When Cu₈Sb in I4/mmm, No. 139 is calculated with DFT-r2SCAN, the average Cu Bader charge is 0.00 e and the average Sb Bader charge is 0.01 e.

When LaAu₂Al₄ in Pnma, No. 62 is calculated with DFT-r2SCAN, the E_form is -0.64 eV atom⁻¹.

Experiment gives RuIn3 (P42/mnm) a Debye temperature of 258 K (single crystal, calorimetric, specific heat). When RuIn₃ in P4₂/mnm, No. 136 is calculated with DFT-r2SCAN, the B/G is 1.76, the longitudinal sound velocity v_L is 4.49 km s⁻¹, the shear-wave speed c_s is 2.55 km s⁻¹, the mean acoustic wave velocity is 2.84 km s⁻¹, the Debye temperature θ_D is 299 K and the κ_ph,min is 0.67 W/m·K.

We ran r2SCAN+rVV10 on CsAuI₄ in C2/c, No. 15 and found that its electric field gradient (EFG) V_zz at cesium nuclei is 2.23 ×10²¹ V/m², its EFG asymmetry parameter η at the Cs site is 0.40, its size of the Cs NMR quadrupolar coupling C_Q is 0.185 MHz and its highest pure quadrupole resonance frequency of cesium is 0.039 MHz.

When Y₈SnSb₅ in I-4, No. 82 is calculated with r2SCAN+rVV10, the minimum yttrium–tin bond distance d_min is 3.06 angstrom and the minimum yttrium–antimony bond distance d_min is 3.08 angstrom.

When TlMnO₃ in C2/c, No. 15 is calculated with r2SCAN+U, the E_form is -1.41 eV atom⁻¹.

We ran DFT-r2SCAN on Sc₂MnFe₃ in P6₃/mmc, No. 194 and found that its electric field gradient (EFG) V_zz at scandium nuclei is 0.44 ×10²¹ V/m², its EFG asymmetry parameter η at the Sc site is 0.00, its size of the Sc NMR quadrupolar coupling C_Q is 2.33 MHz, its highest pure quadrupole resonance frequency of scandium is 0.499 MHz, its electric field gradient (EFG) V_zz at manganese nuclei is -3.16 ×10²¹ V/m² and its EFG asymmetry parameter η at the Mn site is 0.00.

When NaNp2F9 in Pnma is calculated with DFT-r2SCAN, the E_form is -3.87 eV atom⁻¹.

We ran r2SCAN+rVV10 on Cs₂KSb in P6₃/mmc, No. 194 and found that its average Cs Bader charge is 0.63 e, its average K Bader charge is 0.71 e and its average Sb Bader charge is -1.96 e.

When Ti2PdZn in I4/mmm is calculated with DFT-r2SCAN, the atomic volume is 15.4 Å3/atom.

Measurements on C6H4Br2O (P21/c) find a volume of 13.47 Å³/atom (150 K, diffraction). We ran r2SCAN+rVV10 on C6H4Br2O in P21/c and found that its atomic volume is 12.9 Å3/atom.

We ran DFT-r2SCAN on La₄GeSi in Pmmn, No. 59 and found that its electronic density of states at the Fermi level N(E_F) is 0.74 per eV per atom.

When KMgCl3 (Pnma) is measured, the density is 2.34 g/cm³ (orthorhombic perovskite, single crystal, direct density measurement). When KMgCl₃ in Pnma, No. 62 is calculated with DFT-r2SCAN, the modulus of rigidity is 17.6 GPa, the Young's modulus is 45.3 GPa, the Poisson's ratio σ is 0.29, the theoretical density is 2.34 g/cm³, the bulk modulus under hydrostatic loading is 35.1 GPa and the elastic anisotropy index Aᵁ is 0.13.

When Ba2MnSbSe5 in Cmc21 is calculated with r2SCAN+rVV10, the electric field gradient (EFG) V_zz at manganese nuclei is 1.67 ×10²¹ V/m², the EFG asymmetry parameter η at the Mn site is 0.74, the size of the Mn NMR quadrupolar coupling C_Q is 13.4 MHz, the highest pure quadrupole resonance frequency of manganese is 3.69 MHz, the electric field gradient (EFG) V_zz at antimony nuclei is -14.0 ×10²¹ V/m² and the EFG asymmetry parameter η at the Sb site is 0.14.

When Li₈La₇Ge₁₀ in Cmmm, No. 65 is calculated with DFT-r2SCAN, the electronic density of states at the Fermi level N(E_F) is 0.18 per eV per atom.

When Mg₈IrIn₂ in Immm, No. 71 is calculated with DFT-r2SCAN, the imaginary dielectric function ε_2 (interband only) at 0.5 eV is 80, the imaginary dielectric function ε_2 (interband only) at 0.75 eV is 40, the imaginary dielectric function ε_2 (interband only) at 1 eV is 23, the imaginary dielectric function ε_2 (interband only) at 1.25 eV is 18, the imaginary dielectric function ε_2 (interband only) at 1.5 eV is 28 and the imaginary dielectric function ε_2 (interband only) at 2 eV is 30.

We ran DFT-r2SCAN on Ni₁₃Cu₃ in Amm2, No. 38 and found that its NN Ni–Ni separation is 2.45 angstrom, its NN Cu–Cu separation is 2.46 angstrom and its minimum nickel–copper bond distance d_min is 2.46 angstrom.

We ran r2SCAN+rVV10 on TlCeSe₂ in R-3m, No. 166 and found that its ΔE_hull is 0.0 meV per atom, its E_coh is 4.60 eV atom⁻¹, its theoretical density is 6.73 g/cm³ and its formation energy per atom including spin-orbit coupling is -1.538 eV atom⁻¹.

When KTlSO₄ in P2₁/m, No. 11 is calculated with DFT-r2SCAN, the minimum sulfur–oxygen bond distance d_min is 1.48 angstrom, the minimum potassium–oxygen bond distance d_min is 2.69 angstrom and the minimum thallium–oxygen bond distance d_min is 2.84 angstrom.

When TaRhPt₂ in P4/mmm, No. 123 is calculated with DFT-r2SCAN, the imaginary dielectric function ε_2 (interband only) at 0.5 eV is 20, the imaginary dielectric function ε_2 (interband only) at 0.75 eV is 29, the imaginary dielectric function ε_2 (interband only) at 1 eV is 44, the imaginary dielectric function ε_2 (interband only) at 1.25 eV is 34, the imaginary dielectric function ε_2 (interband only) at 1.5 eV is 23 and the imaginary dielectric function ε_2 (interband only) at 2 eV is 35.

When MgNiAs in R-3m, No. 166 is calculated with DFT-r2SCAN, the nickel 3d density of states at the Fermi energy per eV per nickel atom is 0.75, the arsenic 4s density of states at the Fermi energy per eV per arsenic atom is 0.030 and the arsenic 4p density of states at the Fermi energy per eV per arsenic atom is 0.41.

We ran DFT-HSE06 on TlCuIF₂ in P2₁/m, No. 11 and found that its maximum magnitude of the atomic-sphere moment μ(Cu) is 0.68 μ_B and its maximum magnitude of the atomic-sphere moment μ(I) is 0.13 μ_B.

When NH₄Ga(NH₃)F₄ in C2/m, No. 12 is calculated with r2SCAN+rVV10, the minimum nitrogen–hydrogen bond distance d_min is 1.01 angstrom, the minimum gallium–fluorine bond distance d_min is 1.86 angstrom and the minimum hydrogen–fluorine bond distance d_min is 1.87 angstrom.

When NiP₂O₇ in C2, No. 5 is calculated with DFT-HSE06, the maximum magnitude of the atomic-sphere moment μ(Ni) is 1.78 μ_B and the maximum magnitude of the atomic-sphere moment μ(O) is 0.29 μ_B.

When rhombohedral Fe-I boracite (Fe₃B₇O₁₃I) is calculated with r2SCAN+U, the conduction-band effective mass parallel to the ab plane is 28 m₀ and the effective electron mass in the c direction is 42 m₀.

We ran DFT-r2SCAN on Pd₂Ag₂Al in I4/mmm, No. 139 and found that its imaginary dielectric function ε_2 (interband only) at 3 eV is 6.4 and its imaginary dielectric function ε_2 (interband only) at 5 eV is 5.4.

We ran r2SCAN with spin–orbit coupling on C₉H₁₀AgNO₂ in P2₁, No. 4 and found that its r²SCAN bandgap including SOC is 3.75 eV.

We ran r2SCAN+rVV10 on CuSbTe in Pnma, No. 62 and found that its C_abs/V of a small sphere in water (400–700 nm) is 11 μm²/μm³ and its C_abs/V of a small sphere in water (700–1350 nm) is 3.7 μm²/μm³.

When TlTe₂O₆ in Fd-3m, No. 227 is calculated with DFT-r2SCAN, the minimum tellurium–oxygen bond distance d_min is 1.97 angstrom and the minimum thallium–oxygen bond distance d_min is 3.19 angstrom.

We ran r2SCAN+U on CsTl₂FeF₆ in P2₁/c, No. 14 and found that its electric field gradient (EFG) V_zz at cesium nuclei is -11.5 ×10²¹ V/m², its EFG asymmetry parameter η at the Cs site is 0.33, its size of the Cs NMR quadrupolar coupling C_Q is 0.956 MHz, its highest pure quadrupole resonance frequency of cesium is 0.203 MHz, its electric field gradient (EFG) V_zz at thallium nuclei is -4.09 ×10²¹ V/m² and its EFG asymmetry parameter η at the Tl site is 0.44.

When La₂ZnGa in Fm-3m, No. 225 is calculated with DFT-r2SCAN, the spectral reflectance R(λ) at 450 nm is 62 %, the spectral reflectance R(λ) at 550 nm is 62 %, the spectral reflectance R(λ) at 633 nm is 59 % and the spectral reflectance R(λ) at 650 nm is 60 %.

We ran DFT-r2SCAN on SrN in C2/m, No. 12 and found that its modulus of rigidity is 28.5 GPa, its Young's modulus is 70.0 GPa, its Poisson's ratio σ is 0.23, its theoretical density is 3.95 g/cm³, its bulk modulus under hydrostatic loading is 40.6 GPa and its elastic anisotropy index Aᵁ is 0.64.